First-principles data

CoRh6Pd [#123] by PET-OMat-S (machine-learned potential) => average volume per atom 13.9 Å³/atom
ε-indium sulfide, -0.75% uniaxial deformation along [0001] by HSE => average volume per atom 22.0 Å³/atom [observed: unstrained In2S3 (R-3c): volume = 21.83 Å³/atom (diffraction)]